Computed values

Measurements on V3Ir (Pm-3n) find a = 4.786 Å (diffraction).
Q: What does BLYP give for A15 V3Ir?
A: The a-axis length is 4.838 Å.

Q: What does rev-vdW-DF2 give for SrTa2O6 (Pnma)?
A: The formation energy is -3.20 eV per atom.

Experiment gives Cu2CdSiS4 (Pmn21) a = 7.6, b = 6.48, c = 6.25 Å (diffraction, on the paper's own axes).
Task: estimate the revPBE result for wurtz-stannite Cu2CdSiS4.
Answer: a-axis length 7.735 Å, lattice parameter b 6.570 Å and unit-cell parameter c 6.339 Å

Task: estimate the HSE06+D3 result for CsCl-type caesium auride (Pm-3m, No. 221).
Answer: calculated direct gap Eg^dir 1.59 eV

When Bi7O5F11 (C2) is measured, the band gap is 4.05 eV (UV-vis diffuse reflectance).
Q: What does B3LYP give for Bi7O5F11 (C2, No. 5) (on the r2SCAN structure) (remark: it relaxed far from the starting structure)?
A: The calculated direct gap Eg^dir is 5.71 eV.

Q: What does vdW-DF3-opt2 give for zircon-type ytterbium vanadate?
A: The net spin moment is 0.17 μ_B/atom.

Q: What does r2SCAN0 give for alpha-stannous selenide?
A: The elastic modulus C33 is 30.0 GPa, the elastic modulus C44 is 30.5 GPa and the elastic modulus C66 is 17.9 GPa.

As measured, CuAs2O4 (P42/mbc) has a = 8.592, c = 5.573 Å (tetragonal trippkeite (schafarzikite type), crystal structure determination).
Q: What does r2SCANh give for trippkeite copper(II) metaarsenite?
A: The a-axis length is 8.657 Å and the unit-cell parameter c is 5.531 Å.

Q: What does BEEF-vdW give for chalcopyrite cadmium silicon diphosphide?
A: The isotropic shear modulus is 39.0 GPa, the tensile modulus (isotropic) is 99.4 GPa, the ν_iso is 0.275, the elastic modulus C11 is 115 GPa, the elastic modulus C12 is 51.2 GPa and the elastic modulus C13 is 58.9 GPa.

In experiments on KI (Fm-3m), a = 7.05 Å (298 K).
Task: estimate the revPBE+D3 result for rock-salt potassium iodide.
Answer: a-axis length 7.038 Å

In experiments on HgCl2 (Pnma), the band gap is 4.4 eV.
Q: What does r2SCAN+rVV10 give for corrosive sublimate (Pnma, No. 62)?
A: The calculated VBM–CBM gap is 3.16 eV.

In experiments on Al2O3 (R-3c), the formation enthalpy is -1675 kJ/mol (hexagonal, 298.15 K).
Task: estimate the DFT-PBEsol result for corundum (aluminum(III) oxide).
Answer: formation energy -3.11 eV per atom

In the lab, Ti2SnC (P63/mmc) shows a shear modulus of 83.9 GPa, a Young's modulus of 207.4 GPa and a Poisson's ratio of 0.24.
Task: estimate the B3LYP result for titanium tin carbide MAX phase.
Answer: isotropic shear modulus 89.7 GPa, tensile modulus (isotropic) 219 GPa, ν_iso 0.221, elastic modulus C11 264 GPa, elastic modulus C12 86.0 GPa and elastic modulus C13 55.8 GPa

In the lab, GeTe (Fm-3m) shows a volume of 27.16 Å³/atom (diffraction).
Q: What does B3LYP give for α-germanium(II) telluride (remark: it relaxed far from the starting structure)?
A: The V/N is 69.3 Å³ per atom.

Q: What does r2SCAN+rVV10 give for perovskite europium(II) titanate (Pm-3m, No. 221)?
A: The local spin moment on Eu is 6.67 Bohr magnetons.

As measured, PbF2 (Fm-3m) has a highest zone-centre phonon of 257 cm⁻¹ (300 K, Raman scattering).
Q: What does r2SCAN+D3 give for cubic plumbous fluoride (remark: without LO-TO splitting)?
A: The highest-frequency Γ mode without LO–TO splitting is 254 cm⁻¹.